Calculated properties

Ce2Mn2Zn15 in R-3m by r²SCAN => volume 16.2 Å3/atom
Li3ZnInSi2 in No. 25 by r2SCAN+rVV10 => volume 16.4 Å3/atom
TmBiO3 in No. 161 by r²SCAN => volume 15.2 Å3/atom
neptunium diboride in No. 191 by r²SCAN => volume 11.6 Å3/atom; vs observed: volume = 11.49 Å³/atom (diffraction)
LiCaBi in No. 62 by PBE => volume 26.4 Å3/atom
SrSeO4 in Cmcm by r²SCAN => volume 15.8 Å3/atom; vs observed: SrSeO4 (P21/c): volume = 14.52 Å³/atom (diffraction)
RaSnSe2 in No. 6, no spin by vdW-DF-cx => volume 31.9 Å3/atom
LiRuSn4 in No. 140 by rev-vdW-DF2 => volume 20.8 Å3/atom; vs observed: volume = 20.43 Å³/atom (diffraction)
Gd6Te2S7 in No. 162 by r2SCAN+D3 => volume 25.8 Å3/atom
NaFe2As2 in No. 6 by r²SCAN => volume 19.9 Å3/atom
KB3P4 in No. 113 by r2SCAN+rVV10 => volume 15.5 Å3/atom
ordered Ba0.5Ca0.5TcO3 in No. 26 by r²SCAN => volume 12.5 Å3/atom